Computed values

When trigonal ordered AlAs₀.₅Sb₀.₅ in P3m1 (biaxially strained by +2% in the (0001) plane, cell otherwise fixed) is calculated with HSE06@PBE, the calculated minimum vertical band gap is 0.751 eV.
We ran mBJ on HfSnGeSiO8 in Pmmm and found that its calculated minimum vertical band gap is 3.191 eV.
When MoSTe in Cm (+1.5% uniaxial strain along [001]) is calculated with PBE0@PBE, the calculated minimum vertical band gap is 2.050 eV.
When tetragonal Sn₂CO₂ in I-4m2 is calculated with HSE06@PBE, the calculated minimum vertical band gap is 1.253 eV.
When tetragonal Cu₂CdSiSe₄ in I-4 is calculated with rSCAN, the calculated minimum vertical band gap is 0.847 eV.
We ran HSE06@PBE on rhombohedral ordered Cd₀.₅Zn₀.₅Si₀.₅Ge₀.₅O₃ in R3 and found that its calculated minimum vertical band gap is 4.161 eV.
When a nanosheet of MoTe₂ is calculated with HSE06, the calculated minimum vertical band gap is 1.804 eV.
When orthorhombic ordered Sc₀.₈In₀.₂N in Immm is calculated with HSE03, the calculated minimum vertical band gap is 1.711 eV.
When GeSiO4 in Cmmm (-0.8% biaxial strain in the (001) plane) is calculated with GW (G0W0 from PBE), the calculated minimum vertical band gap is 5.182 eV.
When rhombohedral YAlO₃ in R32 (uniaxial [1-100] strain of +2.4%, laterally clamped) is calculated with HSE06, the calculated minimum vertical band gap is 5.784 eV.
We ran rev-vdW-DF2 on trigonal ordered W₀.₅Mo₀.₅S₀.₅Te₁.₅ in P3m1 (uniaxial [11-20] strain of +2%) and found that its calculated minimum vertical band gap is 0.706 eV.
Measurements on Ta2O5 (Amm2) at ambient pressure find a band gap of 4.0 eV (powder, diffuse reflectance). When orthorhombic Ta₂O₅ in Pmmn (under 10 GPa) is calculated with PBE, the calculated minimum vertical band gap is 2.804 eV.
Measurements on SnO2 (P42/mnm) find a band gap of 3.54 eV (rutile, 298 K, direct). When cassiterite (SnO₂) is calculated with HSEsol, the calculated minimum vertical band gap is 2.270 eV.
We ran GW (G0W0 from PBE) on monoclinic AlCl₃ in C2/m (uniaxial [010] strain of +0.5%) and found that its calculated minimum vertical band gap is 7.935 eV.
When a sheet of GeSe is calculated with HSE06@PBE, the calculated minimum vertical band gap is 1.261 eV.
When GeSi3 in Pmm2 (at 1 GPa) is calculated with GFN1-xTB (tight binding), the calculated minimum vertical band gap is 0.392 eV.
We ran HSEsol on monoclinic Y₂SiGeO₇ in Cm (uniaxial [010] strain of -3%, laterally clamped) and found that its calculated minimum vertical band gap is 6.248 eV.
We ran r2SCAN on monoclinic Mg₂Cd₂ZnHgTe₆ in C2 ((100) biaxial strain, ε = -0.5%) and found that its calculated minimum vertical band gap is 1.373 eV.
As measured, InP (P63mc) has a band gap of 1.42 eV (nanostructure, 300 K, photoluminescence). We ran r2SCAN on wurtzite InP in P6₃mc and found that its calculated minimum vertical band gap is 1.095 eV.
We ran RPBE+D3 on rhombohedral BiSb₃SeTe₅ in R3m (remark: doubtful: the gap is so narrow that the bands may be crossed or inverted) and found that its calculated minimum vertical band gap is 0.127 eV.
We ran GW (G0W0 from PBE) on cubic ordered Sn₀.₂₅Si₀.₇₅C in P-43m (under 4 GPa) and found that its calculated minimum vertical band gap is 2.502 eV.
When rhombohedral ordered K₀.₅Na₀.₅I in R-3m (biaxially strained by +3% in the (0001) plane, cell otherwise fixed) is calculated with RPBE, the calculated minimum vertical band gap is 3.583 eV.
We ran PBE on ZrSiC2 in P63mc (+2.4% biaxial strain in the (0001) plane, other dimensions held) and found that its calculated minimum vertical band gap is 1.017 eV.
We ran LAK on trigonal Pb₂GeS₂Se in P3m1 and found that its calculated minimum vertical band gap is 0.975 eV.
We ran r2SCAN on tetragonal ZrS₂ in P4₂/nmc and found that its calculated minimum vertical band gap is 1.193 eV.
In experiments on unstrained SiO2 (P42/mnm), the optical gap is 8.75 eV (single crystal, 290 K, optical absorption threshold). We ran PBE0@PBE on hexagonal SiO₂ in P6₄22 (biaxially strained by +4.5% in the (0001) plane, cell otherwise fixed) and found that its calculated minimum vertical band gap is 7.901 eV.
In experiments on unstrained RbBe2BO3F2 (R32), the optical gap is 7.75 eV (UV absorption edge). We ran PBE on rhombohedral RbBe₂BO₃F₂ in R32 (constrained to the CsBe₂BO₃F₂ lattice) and found that its calculated minimum vertical band gap is 5.484 eV.
We ran GLLB-SC on monoclinic ordered Hf₀.₂₅Zr₀.₂₅Ti₀.₅O₂ in Pm ((001) biaxial strain, ε = +1.6%) and found that its calculated minimum vertical band gap is 5.862 eV.
We ran HSE03 on orthorhombic ordered PbZr₀.₅Ti₀.₅O₃ in Imm2 (+2.25% [001]/[010] shear strain) and found that its calculated minimum vertical band gap is 3.977 eV.
Measurements on MgZnO2 (alloy, P63mc) find a band gap of 4.5 eV (film). When MgZnO2 in R3m (+2% biaxial strain in the (0001) plane) is calculated with HSE06@PBE, the calculated minimum vertical band gap is 3.263 eV.
Experimentally, LaNbO4 (monoclinic fergusonite, C2/c) has a band gap of 4.35 eV (powder, UV-vis diffuse reflectance). When LaNbO4 in P-4m2 is calculated with B3LYP, the calculated minimum vertical band gap is 3.628 eV.
When nitratine (NaNO₃) in R-3c (under 3 GPa) is calculated with HSE06@PBE, the calculated minimum vertical band gap is 5.479 eV.